Calculated properties

Formula & Space group & System & Functional & Remark & Result & observed \\
\hline
Au$_3$Ge & I4/mmm & - & DFT (LDA) & - & E$_{form}$ 0.04 eV/atom & - \\
Cl$_6$Cs$_2$CuIr & Fm$\bar{3}$m & - & SevenNet-l3i5 (machine-learned potential) & without LO-TO splitting & ω$_{max}$(Γ) 264 1/cm & - \\
IrSiTi & Pnma & - & PET-OMAD-S (machine-learned potential) & - & cell volume per atom 14.3 A^3/atom & - \\
AsGa$_4$NP$_2$ & P3m1 & P3m1 order with 40% unlike pairs & DFT-PBEsol & - & calculated energy gap 0.00 eV & - \\
Cu$_2$Pd$_2$Sn & C2/m & - & DFT-PBEsol & - & Debye temperature from elastic constants 251.0 K & - \\
Ag$_7$Co & Fm$\bar{3}$m & - & DFT-HSE06 & not the ground state & elastic constant C$_{44}$ 54.93 GPa; maximum local spin moment 2.100 Bohr magnetons; Poisson's ratio (Hill) 0.321; polycrystalline longitudinal sound velocity 3.798 km/s; transverse elastic wave velocity in the polycrystal 1.951 km/s; Debye temperature from elastic constants 251.9 K & - \\
alpha-Fe & - & +3% biaxial strain in the (110) plane & EAM (force field) & - & cell volume per atom 12.1 A^3/atom & unstrained Fe (Im-3m): volume = 11.64 Å³/atom (10 K, diffraction) \\
Ba$_3$FeO$_9$Ta$_2$ & P$\bar{3}$m1 & +3% biaxial strain in the (0001) plane, other dimensions held & DFT-HSE06 & - & calculated energy gap 2.44 eV & - \\
CF$_2$Sc$_2$ & R$\bar{3}$m & +2.25% shear strain between [11-20] and [0001] & DFT (LDA) & doubtful & CBM effective mass 0.63 m_e & - \\
MnCoCdSi & P4mm & - & WC & - & density of electronic states g(E) within roughly 0.2 eV on either side of the Fermi level 0.389 states/eV per atom; average Fermi velocity 4.220 10⁵ m/s; spin polarisation of the electronic states near the Fermi level 1.14 %; maximum local spin moment 2.438 Bohr magnetons & - \\
CuFeP$_2$ & P2$_1$/m & - & DFT-PBEsol & - & density of electronic states g(E) within roughly 0.2 eV on either side of the Fermi level 0.399 states/eV per atom & - \\
Nb$_3$Pt$_8$W & Immm & - & SevenNet-l3i5 (machine-learned potential) & - & E$_{form}$ -0.59 eV/atom & - \\
CoScSi$_2$Ta & C2/m & +2% biaxial strain in the (010) plane, other dimensions held & DFT-PBEsol & - & density of electronic states g(E) within roughly 0.2 eV on either side of the Fermi level 0.711 states/eV per atom; elastic strain energy 14.14 meV atom⁻¹; mean in-plane normal stress in the tension-positive convention 7.526 GPa & - \\
Ge$_4$SSe$_6$Te & P3m1 & - & r2SCAN+D3(BJ) & - & density of electronic states g(E) within roughly 0.4 eV on either side of the Fermi level 0.281 states/eV per atom; G$_{Hill}$ 17.13 GPa; VRH Young's modulus 43.82 GPa; elastic constant C$_{11}$ 98.95 GPa; elastic constant C$_{12}$ 37.99 GPa; elastic constant C$_{13}$ 10.65 GPa & - \\
Fe2Pd3Ni3 & Pmmm & -3% biaxial strain in the (001) plane, other dimensions held & DFT-PBEsol & - & density of electronic states g(E) within roughly 0.2 eV on either side of the Fermi level 0.809 states/eV per atom; spin polarisation of the electronic states near the Fermi level -61.78 %; maximum local spin moment 2.990 Bohr magnetons; E$_{MCA}$ (positive: easy axis, negative: easy plane) 0.037 meV atom⁻¹; volumetric magnetocrystalline anisotropy K$_{mc}$ (positive for easy axis, negative for easy plane) 0.514 MJ/m³; orbital magnetic moment of the most magnetic element 0.060 Bohr magnetons & - \\
As$_4$Te$_3$ & R$\bar{3}$m & - & r2SCAN+D4 & - & density of electronic states g(E) within roughly 0.4 eV on either side of the Fermi level 0.195 states/eV per atom & - \\